We ran BEEF-vdW on TiNbSn2As2 (P4mm, no. 99) (under biaxial strain of +3% in the (001) plane) and found that its density of states within about 0.2 eV of the Fermi level is 0.474 states/eV per atom, its energy relative to the unstrained cell is 22.62 meV/atom and its mean in-plane stress, positive in tension is 5.614 GPa. We ran optB86b-vdW on Ag5Sn2 (P4/mmm, no. 123) and found that its density of states within about 0.2 eV of the Fermi level is 0.329 states/eV per atom. When Y5LiIn4 (P4/mmm, no. 123) is calculated with LDA, the density of states within about 0.2 eV of the Fermi level is 0.757 states/eV per atom. We ran r2SCAN+rVV10 on TiMoSe4 (Cmm2) and found that its density of states within about 0.2 eV of the Fermi level is 0.597 states/eV per atom. When Ta3Mo5 (Imm2, no. 44) is calculated with r2SCAN+SOC, the density of states within about 0.2 eV of the Fermi level is 0.481 states/eV per atom. When YRu2AsP (I4mm, no. 107) is calculated with LDA+U+SOC, the density of states within about 0.2 eV of the Fermi level is 0.395 states/eV per atom. When Co4N (Pm-3m) (+0.75% biaxial strain in the (001) plane) is calculated with r²SCAN, the density of states within about 0.2 eV of the Fermi level is 0.994 states/eV per atom, the spin polarisation near the Fermi level is -80.45 %, the largest spin moment on one atom is 2.091 μB, the energy relative to the unstrained cell is 1.517 meV/atom and the mean in-plane stress, positive in tension is 3.367 GPa. Experimentally, Co4N (Pm-3m) has an ordered moment of 1.48 μB (film, for Co, 300 K, XMCD). When Co3Ni (P63/mmc) (at 8 GPa) is calculated with mBEEF, the density of states within about 0.2 eV of the Fermi level is 0.492 states/eV per atom, the spin polarisation near the Fermi level is -48.64 % and the largest spin moment on one atom is 1.812 μB. We ran r²SCAN on In3GaAs3P (P4/mmm) (+2.4% biaxial strain in the (001) plane) and found that its density of states within about 0.2 eV of the Fermi level is 0.555 states/eV per atom, its energy relative to the unstrained cell is 12.18 meV/atom and its mean in-plane stress, positive in tension is 3.605 GPa. When BaZnCd6 (P4/mmm, no. 123) (under biaxial strain of +1% in the (110) plane) is calculated with GGA-PBEsol, the density of states within about 0.2 eV of the Fermi level is 0.471 states/eV per atom, the energy relative to the unstrained cell is 0.910 meV/atom and the mean in-plane stress, positive in tension is 0.591 GPa. When AuZrP2 (P4/nmm, no. 129) (same cell size and shape as CuZrP2) is calculated with SCAN, the density of states within about 0.2 eV of the Fermi level is 0.314 states/eV per atom. When VZrPtS6 (P3m1) (on the lattice of HfZrPtS6) is calculated with rev-vdW-DF2, the density of states within about 0.2 eV of the Fermi level is 0.375 states/eV per atom, the spin polarisation near the Fermi level is 77.27 % and the largest spin moment on one atom is 1.247 μB. When SnGe (C2/m, no. 12) ((010) biaxial strain, ε_∥ = -3.6%, ε_⊥ = 0) is calculated with r²SCAN, the density of states within about 0.2 eV of the Fermi level is 0.357 states/eV per atom. We ran r2SCAN+SOC on Sr2Cu3O5 (Cmmm, no. 65) (under biaxial strain of +2% in the (010) plane) and found that its density of states within about 0.2 eV of the Fermi level is 0.317 states/eV per atom, its energy relative to the unstrained cell is 5.276 meV/atom and its mean in-plane stress, positive in tension is 3.160 GPa. We ran rSCAN on Ba2Au5BiSb2 (P-4m2, no. 115) and found that its density of states within about 0.2 eV of the Fermi level is 0.378 states/eV per atom. We ran TM on Ta2Nb2C5 (Cm, no. 8) (under biaxial strain of -2.4% in the (001) plane) and found that its density of states within about 0.2 eV of the Fermi level is 0.375 states/eV per atom. We ran HISS on Zr3Nb3Ir2 (Pmm2, no. 25) (same cell size and shape as Ti3Nb3Ir2) and found that its density of states within about 0.2 eV of the Fermi level is 0.544 states/eV per atom. When Ti3SiC (Cmcm, no. 63) is calculated with optPBE-vdW, the density of states within about 0.2 eV of the Fermi level is 0.653 states/eV per atom. When FeH3 (iron trihydride) (Pm-3m, no. 221) is calculated with rSCAN, the density of states within about 0.2 eV of the Fermi level is 0.432 states/eV per atom, the mean Fermi velocity is 3.588 10⁵ m/s, the spin polarisation near the Fermi level is -79.15 % and the largest spin moment on one atom is 0.794 μB. When ZrSnSe4 (P2/m, no. 10) is calculated with vdW-DF-C09, the density of states within about 0.2 eV of the Fermi level is 0.286 states/eV per atom. We ran GGA-PBEsol on Ni4In3Sn2Sb (P3m1, no. 156) ((0001) biaxial strain, ε_∥ = -3.6%, ε_⊥ = 0) and found that its density of states within about 0.2 eV of the Fermi level is 0.345 states/eV per atom, its energy relative to the unstrained cell is 39.06 meV/atom and its mean in-plane stress, positive in tension is -10.36 GPa. We ran vdW-DF3-opt2 on CoSe (I4/m) and found that its density of states within about 0.2 eV of the Fermi level is 0.781 states/eV per atom. When MnTiSb2 (P-3m1, no. 164) is calculated with AM05, the density of states within about 0.2 eV of the Fermi level is 0.712 states/eV per atom, the mean Fermi velocity is 3.578 10⁵ m/s, the spin polarisation near the Fermi level is 4.17 % and the largest spin moment on one atom is 3.476 μB. When Ta2Ir5Co (Amm2, no. 38) is calculated with LDA, the density of states within about 0.2 eV of the Fermi level is 0.489 states/eV per atom.